Calculated properties

Q: What does LAK give for AgNi₂Sb (space group R3̄m, No. 166) (pressure: 4.5 GPa)?
A: The calculated band gap is 0.00 eV.

Q: What does GGA-PBE give for rutile-type cobaltous fluoride (remark: not the ground state)?
A: The calculated band gap is 0.71 eV.

Q: What does rigid-ion Morse (force field) give for MgZn₅O₆ (space group Cm, No. 8) (under biaxial strain of -2.25% in the (001) plane, other dimensions fixed)?
A: The strain energy Es is 12.43 meV atom⁻¹ and the mean biaxial stress (tension positive) is -7.964 GPa.

Q: What does LDA give for a nanosheet of MoSeTe (in-plane εxx = εyy = +4.8%)?
A: The strain energy Es is 56.45 meV atom⁻¹ and the mean in-plane 2D stress (positive = tensile) is 5.173 N/m.

Q: What does r²SCAN give for ordered PtGe₀.₅Si₀.₅ (space group Pmma, No. 51) (biaxial ε∥ = +2%, (001) plane)?
A: The mean atomic volume is 15.7 Å³/atom.

Task: estimate the LAK result for Pt₄GeV (space group P6̄m2, No. 187) (remark: doubtful: the average over energy may be far from the value at the Fermi level itself, and can even change the other way).
Answer: density of states within about 0.2 eV of the Fermi energy 0.777 states/eV per atom

Task: estimate the MACE-MPA-0+D3(BJ) (machine-learned potential) result for CdHgSeTe (space group P3m1).
Answer: mean atomic volume 32.3 Å³/atom

Q: What does GGA-PBE give for HfZrNbN3 (space group P-3m1) (P-3m1 order with 0% unlike pairs)?
A: The mean atomic volume is 11.5 Å³/atom.

Q: What does PBE+D3(BJ) give for GaAl₂PAs₂ (space group I4̄m2, No. 119) (biaxial ε∥ = +3%, (001) plane)?
A: The calculated band gap is 1.05 eV.

Q: What does GGA-PBE give for 2H delafossite copper indium oxide (under biaxial strain of +1.6% in the (112̄0) plane, other dimensions fixed)?
A: The lowest zone-center optical phonon frequency (negative if imaginary) is 41.82 1/cm.

Q: What does RPBE give for PdAuGe₂ (space group Pmn2₁, No. 31) (remark: doubtful: it includes the strain energy of another functional's geometry)?
A: The formation energy from the elements is -0.13 eV atom⁻¹.

Task: estimate the LDA result for Sr₂SnPbO₆ (space group P4mm, No. 99).
Answer: relative energy vs. the Pmm2 polymorph -2.15 meV atom⁻¹

Q: What does GGA-PBEsol give for ordered CdS₀.₅Se₀.₅ (space group P4̄m2, No. 115) (biaxial ε∥ = +1.5%, (001) plane) (remark: without LO-TO splitting)?
A: The highest-frequency Γ mode without LO–TO splitting is 250 1/cm.

Q: What does GGA-PBE give for Cs5RbBr6 (space group P2/m) (-1.6% uniaxial strain along [100])?
A: The mean atomic volume is 41.2 Å³/atom.

Q: What does r²SCAN give for IrPdNi₂Si₂Ge₂ (space group Pm, No. 6)?
A: The formation energy from the elements is -0.43 eV atom⁻¹.

Task: estimate the EAM (force field) result for W₂Mo (space group P3̄m1, No. 164) (biaxial ε∥ = +1.5%, (0001) plane) (remark: without LO-TO splitting).
Answer: highest-frequency Γ mode without LO–TO splitting 233 1/cm

Task: estimate the SevenNet-l3i5+D3(BJ) (machine-learned potential) result for InGaAl₂O₆ (space group R3, No. 146) (biaxial ε∥ = -1%, (0001) plane).
Answer: mean atomic volume 9.8 Å³/atom

Task: estimate the GGA-PBE result for PdHgPb₄ (space group I422, No. 97) (uniaxial strain ε = -1% along [001]).
Answer: mean atomic volume 27.0 Å³/atom

Q: What does GGA-PBE give for Zr2CN (space group Fmmm) (remark: doubtful: it includes the strain energy of another functional's geometry)?
A: The total-energy difference E − E(ordered Pmmn) is -0.508 meV atom⁻¹.

Task: estimate the MS2 result for a sheet of FeBi2Se4.
Answer: net magnetic moment μ 0.57 μB/atom

Task: estimate the PET-OMat-S (machine-learned potential) result for A15 Nb3Si (space group Pm-3n).
Answer: mean atomic volume 16.8 Å³/atom
In experiments on Nb3Si (Pm-3m), the volume is 18.79 Å³/atom (diffraction).

Task: estimate the optB88-vdW result for hcp gold (space group P6₃/mmc, No. 194) (under biaxial strain of +1% in the (112̄0) plane, other dimensions fixed).
Answer: lowest zone-center optical phonon frequency (negative if imaginary) 40.38 1/cm

Q: What does GGA-PBE give for Hf₂Ti₂C₃N (space group R3̄m, No. 166) (uniaxial strain ε = -3% along [0001])?
A: The cell length a is 3.198 Å, the c is 29.87 Å, the density is 9.469 g cm⁻³, the mean distance to the closest neighbouring atom is 2.212 Å, the smallest first-neighbour distance of hafnium is 2.216 Å and the distance from Hf to its farthest first-shell neighbor is 2.288 Å.

Q: What does GGA-PBEsol give for Li₂MgI₄ (space group P4̄2m, No. 111) (remark: doubtful)?
A: The lowest zone-center optical phonon frequency (negative if imaginary) is 43.96 1/cm.